Simulation summary

| Crystal | Symmetry | Case | Functional | Remark | net spin moment [μ_B/atom] | measured |
|---|---|---|---|---|---|---|
| Pb2FeNbO6 | P4/mmm, No. 123 | (001) biaxial strain, ε = -0.8% | SCAN | - | 0.5 | - |
| stannite Cu2CoSiS4 | - | (001) biaxial strain, ε = +1.6% | optB88-vdW | - | 0.0 | - |
| Eu3STe2 | P-3m1, No. 164 | - | WC | - | 3.5 | - |
| VMoSTe3 | P3m1, No. 156 | in the unit cell of WMoSTe3 | r²SCAN | - | 0.2 | - |
| GdYN2 | P-6m2, No. 187 | at a pressure of 15 GPa | r²SCAN | - | 1.8 | - |
| CoCu | Pmm2 | - | GGA-PBE | - | 0.8 | - |
| CrNiSe2 | P-3m1, No. 164 | +0.8% [1-100] uniaxial strain | r²SCAN | - | 0.5 | - |
| B20 MnSi | - | - | TPSS | - | 0.5 | saturation moment per atom 0.2 μB (cubic B20, single crystal, SQUID magnetometry) |
| ZrTa2VN4 | Cmmm, No. 65 | at a pressure of 3 GPa | GGA-PBE | doubtful | 0.0 | - |
| Ni3Zn | Pm-3m, No. 221 | - | GGA-PBEsol | - | 0.3 | - |
| TaNiAl2 | I4/mmm, No. 139 | in the unit cell of TaNiGa2 | GGA-PBEsol | - | 0.0 | - |
| Ni3Fe3Sn2 | P-6m2, No. 187 | - | vdW-DF-C09 | - | 0.9 | - |
| Zr4Fe6AlSb | P-3m1 | spins ferromagnetic | GGA-PBEsol | - | 0.7 | - |
| NiAg | R-3m | - | MS2 | - | 0.5 | - |
| EuNi2Bi2 | P4/nmm | - | PBE+U | - | 0.0 | - |
| CuFeC2O6 | R-3 | -1.5% biaxial strain in the (0001) plane | B3LYP | - | 0.5 | - |
| InFeO3 | Pm-3m, No. 221 | - | PBE+U | - | 0.9 | - |
| MnCoPd3Ni3 | P-4m2 | -0.5% biaxial strain in the (001) plane | GGA-PBE | - | 1.1 | - |
| LaCuCoGe2 | I-4m2, No. 119 | - | RPBE | - | 0.2 | - |
| PbMn4SeTe4 | R3m, No. 160 | - | DFT-LDA | - | 1.9 | - |
| MnVCS | P3m1 | -1.2% biaxial strain in the (0001) plane | GGA-PBE | - | 0.4 | - |
| MnFe2Co2Ni7 | Pmmm, No. 47 | (001) biaxial strain, ε = -2% | GGA-PBE | - | 1.3 | - |
| FeNiB2 | I-4m2, No. 119 | - | GGA-PBEsol | - | 0.3 | - |
| CdCoO2 | Pmc21 | spins ferromagnetic | GGA-PBE | - | 0.8 | - |
| RbCuMnN2 | P-4m2, No. 115 | at a pressure of 4.5 GPa | GGA-PBE | - | 0.6 | - |
| CaMnCO4 | Ccc2 | - | r²SCAN | - | 0.0 | - |
| Ni2PBr | P3m1, No. 156 | in the unit cell of Ni2PCl | GGA-PBE | - | 0.2 | - |
| fcc Co | - | ferromagnetic | WC | - | 1.6 | Co (fcc, Fm-3m): saturation moment per atom 1.75 μB |
| GdScTe2 | R-3m, No. 166 | - | GGA-PBEsol | - | 1.7 | - |
| CrSb | P6_3/mmc, No. 194 | initially wurtzite | GGA-PBE | - | 1.5 | - |
| CrSn2 | P6_422, No. 181 | - | r²SCAN | not the ground state | 1.2 | - |
| Fe3Rh3AsP2 | Pm, No. 6 | - | GGA-PBE | - | 0.7 | - |